Simulation summary

1. Cu (Fm-3m), +2.25% biaxial strain in the (001) plane, other dimensions held: DFT (r2SCAN) DOS within ~0.2 eV of EF 0.292 states/eV per atom, mean carrier speed at the Fermi energy 11.29 10⁵ m/s, direction-averaged Drude plasma frequency 9.097 eV, in-plane Drude plasma frequency 9.107 eV, Drude ħω_p (c-axis component) 9.077 eV, ρ × λ (directional average) 6.773 10⁻¹⁶ Ω m² [measured: unstrained Cu (Fm-3m): plasma energy 9.3 eV (optical constants), plasma energy 8.8 eV (Drude fit to optical data), plasma energy 9.3 eV (bulk, Drude parameter)]
2. delafossite CuAlO2 (R-3m), -3% biaxial strain in the (0001) plane: PET-OMat-S (machine-learned potential) energy relative to the unstrained structure 21.02 meV atom⁻¹, avg. in-plane stress (+ = tension) -11.68 GPa
3. 6H-SiC (P6_3mc): DFT-PBEsol orientationally averaged effective hole mass (harmonic average) 0.624 mₑ [measured: hole mass 1 m_e (6H, p-type, Hall measurements)]
4. alpha-GeTe (R3m), +2% biaxial strain in the (0001) plane: DFT-PBEsol mean atomic volume 26.8 Å^3/atom [measured: unstrained GeTe (Fm-3m): volume 27.16 Å³/atom (diffraction)]
5. MgAuSb (F-43m): DFT-PBEsol lattice constant a 6.451 Å, ρ 8.487 g/cm³, average nearest-neighbour interatomic distance 2.793 Å, mean interatomic distance between gold and its 8 nearest neighbouring atoms 2.793 Å
6. TaMoC2 (P-3m1): SevenNet-0 (machine-learned potential) lowest zone-center optical phonon frequency (negative if imaginary) 72.58 cm⁻¹
7. zinc-blende ZnS, -1.6% uniaxial strain along [111]: DFT-PBEsol lattice constant a 5.341 Å, ρ 4.249 g/cm³, average nearest-neighbour interatomic distance 2.306 Å, minimum first-shell coordination distance d_min of S 2.306 Å, maximum first-shell S–neighbour separation r_max 2.315 Å, mean ε_trans 0.406 % [measured: unstrained ZnS (cubic, F-43m): density 4.08 g/cm³; unstrained ZnS (sphalerite (zinc blende), F-43m): a = 5.409 Å]
8. zinc-blende CdTe (F-43m), +1% biaxial strain in the (001) plane: PW91 orientationally averaged effective hole mass (harmonic average) 0.139 mₑ [measured: unstrained CdTe (F-43m): hole mass 0.72 m_e]
9. Ta2VN3 (P-6m2): DFT-PBEsol modulus of rigidity (Hill average) 253.8 GPa, VRH-averaged elastic modulus E 614.3 GPa, stiffness matrix element C11 655.1 GPa, stiffness matrix element C12 202.4 GPa, stiffness matrix element C13 151.2 GPa, stiffness matrix element C33 875.3 GPa
10. NiAg (I4_1/amd): DFT-PBE net magnetization 0.11 μB/atom
11. CsI (Fm-3m): DFT-PBEsol modulus of rigidity (Hill average) 4.43 GPa, VRH-averaged elastic modulus E 11.57 GPa, stiffness matrix element C11 24.92 GPa, stiffness matrix element C12 2.56 GPa, stiffness matrix element C44 2.10 GPa [measured: CsI (Pm-3m): Young's modulus 18 GPa; CsI (cubic, Pm-3m): shear modulus 7.1 GPa (293 K, polycrystalline average calculated from single-crystal elastic data)]
12. PbSn2 (Fm-3m): DFT-PBE (remark: doubtful) mean carrier speed at the Fermi energy 7.269 10⁵ m/s
13. VWCO (R3m): LAK DOS within ~0.2 eV of EF 0.497 states/eV per atom, mean carrier speed at the Fermi energy 3.985 10⁵ m/s
14. elpasolite Cs2NaYCl6: HSE06@PBE computed direct gap Eg,dir 6.696 eV
15. calcite CaCO3, at 5 GPa: DFT-PBEsol mean atomic volume 11.5 Å^3/atom [measured: CaCO3 (R-3c) at ambient pressure: volume 12.26 Å³/atom (diffraction)]
16. half-Heusler TaFeSb: WC stiffness matrix element C44 80.53 GPa, Voigt-Reuss-Hill Poisson ratio ν_VRH 0.286, speed of sound (longitudinal, polycrystalline) 5.217 km/s, transverse sound velocity vt of the polycrystalline aggregate 2.857 km/s, θD from elastic constants 368.4 K
17. Cs2Sb2Al2O7 (P-3m1): rev-vdW-DF2 me* 0.76 mₑ
18. Si, at 6 GPa: SCC-DFTB (tight binding) mean atomic volume 19.2 Å^3/atom [measured: Si (Fd-3m) at ambient pressure: volume 20.02 Å³/atom (diffraction)]
19. InTe (Fm-3m), -1% biaxial strain in the (111) plane: DFT (r2SCAN) (remark: doubtful) energy relative to the unstrained structure 1.275 meV atom⁻¹
20. HfZrCN (P3m1): MACE-MPA-0 (machine-learned potential) stiffness matrix element C44 99.86 GPa, Voigt-Reuss-Hill Poisson ratio ν_VRH 0.265, speed of sound (longitudinal, polycrystalline) 6.524 km/s, transverse sound velocity vt of the polycrystalline aggregate 3.687 km/s, θD from elastic constants 526.8 K
21. TaTiMo2 (P2/m): DFT-PBEsol mean atomic volume 15.9 Å^3/atom
22. layered LiRhO2: DFT-PBEsol bulk modulus B 131 GPa
23. KTiS2 (P-3m1): WC lowest zone-center optical phonon frequency (negative if imaginary) 116.6 cm⁻¹
24. LiPt (P-6m2): DFT-PBE mean atomic volume 14.1 Å^3/atom [measured: volume 13.62 Å³/atom (diffraction)]